Sn₄Ir₄MgLi (No. 25)
functional: r²SCAN
lattice constant a: 4.335 Å
lattice constant b: 4.420 Å
lattice constant c: 9.650 Å
density: 11.45 g/cm³
mean distance to the nearest neighbour: 2.672 Å
shortest distance from Mg to its first shell of neighbours: 2.745 Å

InCoMn (No. 107)
functional: GGA-PBEsol
lattice constant a: 3.102 Å
lattice constant c: 9.032 Å
density: 8.740 g/cm³
mean distance to the nearest neighbour: 2.563 Å

C40 titanium disilicide (No. 180)
functional: r²SCAN
lattice constant a: 4.705 Å
lattice constant c: 6.561 Å
density: 4.120 g/cm³
mean distance to the nearest neighbour: 2.564 Å
experiment: TiSi2 (P6422): a = 4.71, c = 6.53 Å (film, convergent-beam electron diffraction with pattern matching); TiSi2 (orthorhombic, Fddd): density 3.9 g/cm³

Cu₇Si₂ (No. 164), at 6 GPa
functional: r²SCAN
lattice constant a: 3.992 Å
lattice constant c: 7.354 Å
density: 8.196 g/cm³
mean distance to the nearest neighbour: 2.410 Å
shortest distance from Cu to its first shell of neighbours: 2.382 Å
longest distance from Cu to its first shell of neighbours: 2.852 Å

mu-phase Ni₇Ta₆
functional: r²SCAN
lattice constant a: 4.828 Å
lattice constant c: 26.28 Å
density: 14.05 g/cm³
mean distance to the nearest neighbour: 2.526 Å

Al3B5N8 (P-6m2), at 2 GPa
functional: r2SCAN+D3(BJ)
lattice constant a: 2.767 Å
lattice constant c: 26.12 Å
density: 2.369 g/cm³
mean distance to the nearest neighbour: 1.601 Å
shortest distance from B to its first shell of neighbours: 1.597 Å
longest distance from B to its first shell of neighbours: 1.597 Å

Ir₃Hf₂Y₂ (No. 166)
functional: r²SCAN
lattice constant a: 4.586 Å
lattice constant c: 24.05 Å
density: 12.64 g/cm³
mean distance to the nearest neighbour: 2.815 Å

Cu₄Sc₃ (No. 139), +0.8% biaxial strain in the (001) plane
functional: r²SCAN
lattice constant a: 3.319 Å
lattice constant c: 20.82 Å
density: 5.634 g/cm³
mean distance to the nearest neighbour: 2.679 Å
shortest distance from Sc to its first shell of neighbours: 2.686 Å
longest distance from Sc to its first shell of neighbours: 2.750 Å

L10 FeNi (No. 123), +0.75% uniaxial strain along [110]
functional: GGA-PBEsol
lattice constant a: 2.472 Å
lattice constant c: 3.528 Å
density: 8.821 g/cm³
mean distance to the nearest neighbour: 2.472 Å
shortest distance from Fe to its first shell of neighbours: 2.472 Å
longest distance from Fe to its first shell of neighbours: 2.491 Å
experiment: unstrained FeNi (tetrataenite, P4/mmm): density 8.275 g/cm³ (calculated from cell); unstrained FeNi (tetrataenite, tetraauricupride type, P4/mmm): a = 2.533, c = 3.582 Å (primitive tetragonal cell, Z=1)

W5Mo (P4/mmm)
functional: r²SCAN
lattice constant a: 3.170 Å
lattice constant c: 9.510 Å
density: 17.64 g/cm³
mean distance to the nearest neighbour: 2.744 Å

C₆Al₂Cl₁₀N₂S₄ (No. 2), at 0.5 GPa
functional: HSE06+D3
lattice constant a: 7.030 Å
lattice constant b: 7.212 Å
lattice constant c: 11.34 Å
density: 2.010 g/cm³
mean distance to the nearest neighbour: 1.756 Å
shortest distance from Cl to its first shell of neighbours: 1.676 Å
experiment: C6Al2Cl10N2S4 (P-1): a = 7.202, b = 7.229, c = 11.284 Å (293 K, X-ray diffraction, on the paper's own axes)

Fe7Pt (Pmmm)
functional: GGA-PBEsol
lattice constant a: 2.851 Å
lattice constant b: 4.092 Å
lattice constant c: 8.084 Å
density: 10.32 g/cm³
mean distance to the nearest neighbour: 2.437 Å

Pt₃Sc₂Mg₂ (No. 166), +3% biaxial strain in the (0001) plane
functional: r²SCAN
lattice constant a: 4.716 Å
lattice constant c: 20.92 Å
density: 8.950 g/cm³
mean distance to the nearest neighbour: 2.660 Å
shortest distance from Pt to its first shell of neighbours: 2.636 Å
longest distance from Pt to its first shell of neighbours: 3.172 Å

zinc-blende beryllium telluride, -0.8% biaxial strain in the (111) plane
functional: HSE
lattice constant a: 5.606 Å
density: 5.152 g/cm³
mean distance to the nearest neighbour: 2.424 Å
shortest distance from Be to its first shell of neighbours: 2.424 Å
longest distance from Be to its first shell of neighbours: 2.437 Å
strain normal to the (111) plane: 0.310 %
experiment: unstrained BeTe (F-43m): density 5.09 g/cm³; unstrained BeTe (zincblende, F-43m): a = 5.627 Å

Ba2CaSeO6 (Fm-3m)
functional: GGA-PBEsol
lattice constant a: 8.167 Å
density: 5.971 g/cm³
mean distance to the nearest neighbour: 2.081 Å

calcite-type indium borate, +1% uniaxial strain along [1-100]
functional: r²SCAN
lattice constant a: 4.883 Å
lattice constant c: 15.45 Å
density: 5.458 g/cm³
mean distance to the nearest neighbour: 1.538 Å
shortest distance from In to its first shell of neighbours: 2.170 Å
longest distance from In to its first shell of neighbours: 2.184 Å
experiment: unstrained InBO3 (calcite type, R-3c): a = 4.823, c = 15.456 Å

MnBaAs₂O₈ (No. 12)
functional: HSE
lattice constant a: 8.184 Å
lattice constant b: 5.337 Å
lattice constant c: 7.788 Å
density: 4.602 g/cm³
mean distance to the nearest neighbour: 1.789 Å
β of the conventional cell: 94.23 °

Al₅ScAs₅Se (No. 1)
functional: r²SCAN
lattice constant a: 6.514 Å
lattice constant b: 6.519 Å
lattice constant c: 6.523 Å
density: 4.651 g/cm³
mean distance to the nearest neighbour: 2.601 Å

Ru₃CoW (No. 8)
functional: r²SCAN
lattice constant a: 8.417 Å
lattice constant b: 3.764 Å
lattice constant c: 5.959 Å
density: 13.52 g/cm³
mean distance to the nearest neighbour: 2.598 Å
β of the conventional cell: 134.7 °

Cu3SbS4 (Amm2), Ima2 order
functional: r²SCAN
lattice constant a: 3.748 Å
lattice constant b: 8.303 Å
lattice constant c: 9.582 Å

In₄S₂Se₃Te (No. 6)
functional: r2SCAN+D3(BJ)
lattice constant a: 6.965 Å
lattice constant b: 3.943 Å
lattice constant c: 9.697 Å
density: 5.540 g/cm³
mean distance to the nearest neighbour: 2.580 Å
β of the conventional cell: 92.02 °

PtRh₆ (No. 12), -0.8% uniaxial strain along [010]
functional: r²SCAN
lattice constant a: 8.563 Å
lattice constant b: 3.788 Å
lattice constant c: 6.060 Å
density: 13.87 g/cm³
mean distance to the nearest neighbour: 2.673 Å
shortest distance from Rh to its first shell of neighbours: 2.668 Å

AlGa₃Au₂Ca₂ (No. 8), +3.6% uniaxial strain along [100]
functional: r²SCAN
lattice constant a: 10.70 Å
lattice constant b: 4.425 Å
lattice constant c: 6.784 Å
density: 7.344 g/cm³
mean distance to the nearest neighbour: 2.738 Å
shortest distance from Al to its first shell of neighbours: 2.628 Å

Sn₃P₄ (No. 215), +0.8% biaxial strain in the (111) plane
functional: HSE
lattice constant a: 5.617 Å
density: 4.498 g/cm³
mean distance to the nearest neighbour: 2.537 Å
shortest distance from Sn to its first shell of neighbours: 2.535 Å
longest distance from Sn to its first shell of neighbours: 2.547 Å
strain normal to the (111) plane: -0.286 %

Mn₃B₄ (No. 71), +1% biaxial strain in the (010) plane
functional: GGA-PBEsol
lattice constant a: 2.947 Å
lattice constant b: 2.918 Å
lattice constant c: 12.76 Å
density: 6.300 g/cm³
mean distance to the nearest neighbour: 1.916 Å
shortest distance from B to its first shell of neighbours: 1.715 Å
experiment: Mn3B4 (Immm): a = 2.96, b = 3.032, c = 12.86 Å (diffraction, on the paper's own axes); unstrained Mn3B4 (orthorhombic, Immm): density 5.98 g/cm³ (theoretical density from lattice)

BaNiTe2O8 (R-3), spins parallel
functional: GGA-PBEsol
lattice constant a: 5.150 Å
density: 5.676 g/cm³
mean distance to the nearest neighbour: 1.964 Å

SC16 gallium arsenide
functional: r²SCAN
lattice constant a: 6.961 Å
density: 5.696 g/cm³
mean distance to the nearest neighbour: 2.413 Å
shortest distance from Ga to its first shell of neighbours: 2.413 Å
longest distance from Ga to its first shell of neighbours: 2.512 Å
experiment: GaAs (zincblende, F-43m): density 5.317 g/cm³

Mo₂NbSe₄Te₂ (No. 187), +1.6% uniaxial strain along [11-20]
functional: r2SCAN+D3(BJ)
lattice constant a: 3.373 Å
density: 6.824 g/cm³
mean distance to the nearest neighbour: 2.615 Å
shortest distance from Te to its first shell of neighbours: 2.775 Å
longest distance from Te to its first shell of neighbours: 2.790 Å
mean transverse strain: -0.537 %

MoTaCr₂C₄ (No. 25), Pmm2 order with 67% unlike pairs
functional: r²SCAN
lattice constant a: 2.853 Å
lattice constant b: 5.487 Å
lattice constant c: 4.947 Å
density: 9.198 g/cm³
mean distance to the nearest neighbour: 2.093 Å

15R-zinc sulphide (No. 160), -1.5% uniaxial strain along [0001]
functional: HSE
lattice constant a: 3.855 Å
lattice constant c: 46.34 Å
density: 4.069 g/cm³
mean distance to the nearest neighbour: 2.340 Å
shortest distance from Zn to its first shell of neighbours: 2.338 Å
longest distance from Zn to its first shell of neighbours: 2.349 Å
experiment: unstrained ZnS (15R, R3m): a = 3.82, c = 46.8 Å (hexagonal axes); unstrained ZnS (phase not stated): density 4.04 g/cm³

W₃TaC₂N₂ (No. 8), -0.8% uniaxial strain along [001]
functional: r²SCAN
lattice constant a: 7.615 Å
lattice constant b: 2.923 Å
lattice constant c: 7.555 Å
density: 15.60 g/cm³
mean distance to the nearest neighbour: 2.185 Å
shortest distance from C to its first shell of neighbours: 2.174 Å

C₆H₇FO₃ (No. 1)
functional: HSE06+D3
lattice constant a: 5.144 Å
lattice constant b: 5.248 Å
lattice constant c: 6.043 Å
density: 1.724 g/cm³
mean distance to the nearest neighbour: 1.164 Å
shortest distance from C to its first shell of neighbours: 1.085 Å
experiment: a = 5.172, b = 5.281, c = 6.082 Å (150 K, X-ray diffraction, on the paper's own axes)